Computed values

PET-OMAD-S (machine-learned potential) run on MoN2Ti (No. 194) finished: bulk modulus = 300 GPa
DFT (LDA) run on t-Te finished: bulk modulus = 39 GPa; vs experimental value: bulk modulus 23 GPa (298 K)
DFT (LDA) run on Si (Ia-3) finished: bulk modulus = 92 GPa; vs experimental value: bulk modulus 117 GPa (Si-III (bc8), pressure derivative fixed at 5, compression)
PBEsol+D3 run on β-InSe finished: bulk modulus = 32 GPa; vs experimental value: InSe (3-layer polytype, R3m): bulk modulus 35 GPa (ultrasonic measurement)
PBE+D4 run on BiSe3 (No. 123) finished: bulk modulus = 65 GPa
DFT (PBEsol) run on IrO2 (P42/mnm) finished: bulk modulus = 301 GPa
PET-OMat-S (machine-learned potential) run on ordered Ru2As0.5P0.5 (No. 99) finished: bulk modulus = 227 GPa
DFT (PBE) run on ordered Ge0.5Si0.5O2 (No. 65), on the lattice of ZrSiO4 finished: bulk modulus = 67 GPa
DFT (LDA) run on lonsdaleite (C) (No. 194) finished: bulk modulus = 464 GPa; vs experimental value: C (diamond, Fd-3m): bulk modulus 442 GPa (isothermal)
SevenNet-l3i5+D3(BJ) (machine-learned potential) run on ordered GaP0.4As0.4Sb0.2 (No. 44) finished: bulk modulus = 67 GPa
DFT (PBE) run on hcp La finished: bulk modulus = 26 GPa; vs experimental value: La (dhcp, P63/mmc): bulk modulus 24.3 GPa
GFN1-xTB (tight binding) run on AlGa3In2P6 (No. 156) finished: bulk modulus = 71 GPa
rVV10 run on SrAlSiH (P3m1) finished: bulk modulus = 52 GPa
MACE-MPA-0 (machine-learned potential) run on Co2FeMn (No. 123) finished: bulk modulus = 193 GPa
DFT (PBEsol) run on ordered Sc0.5Al0.5N (No. 123) finished: bulk modulus = 227 GPa
DFT (PBEsol) run on F6PRb (No. 148) finished: bulk modulus = 13 GPa
DFT (PBE) run on AlInO3 (No. 160) finished: bulk modulus = 182 GPa
DFT (PBE) run on AlN2Y (No. 123), on the lattice of YScN2 finished: bulk modulus = 121 GPa
DFT (PBEsol) run on FeSi (No. 198), on the lattice of OsSi finished: bulk modulus = 49 GPa; vs experimental value: unstrained FeSi (B20, P213): bulk modulus 172 GPa (powder, X-ray diffraction in multianvil apparatus)
DFT (PBE) run on rocksalt CTi (No. 225) finished: bulk modulus = 258 GPa; vs experimental value: bulk modulus 242.2 GPa (rock-salt)
DFT (PBE) run on AgNi2Sn (No. 225) finished: bulk modulus = 134 GPa
DFT (PBE) run on PdMg3 (Pm-3m) finished: bulk modulus = 62 GPa
DFT (r2SCAN) run on CsSnBr3 (Pm-3m), on the lattice of CsSnI3 finished: bulk modulus = 7 GPa
DFT (r2SCAN) run on zincblende HgS, on the lattice of CdS finished: bulk modulus = 69 GPa; vs experimental value: unstrained HgS (α (cinnabar), P3121): bulk modulus 19.4 GPa (298 K)
MACE-MPA-0 (machine-learned potential) run on Co3CrCu3Fe (No. 115) finished: bulk modulus = 154 GPa
PET-OMat-S+D3(BJ) (machine-learned potential) run on Ga3Sc2InN6 (P3m1) finished: bulk modulus = 200 GPa
GFN1-xTB (tight binding) run on 2H-CSi finished: bulk modulus = 203 GPa; vs experimental value: CSi (phase not stated): bulk modulus 227 GPa
PET-OMat-S (machine-learned potential) run on Mn2OTe (No. 25) (remark: doubtful: it relaxed to a cell whose proportions differ from the given one's by over 8%) finished: bulk modulus = 60 GPa
MACE-MPA-0 (machine-learned potential) run on BiO6Sr2Ti (No. 123) finished: bulk modulus = 126 GPa
DFT (PBE) run on O5Rb2Sn2 (No. 123) finished: bulk modulus = 72 GPa
PET-OMat-S (machine-learned potential) run on CoPt2NiGe4 (Pm) finished: bulk modulus = 138 GPa
PET-OMAD-S+D3(BJ) (machine-learned potential) run on CaSbSe3 (R-3) finished: bulk modulus = 30 GPa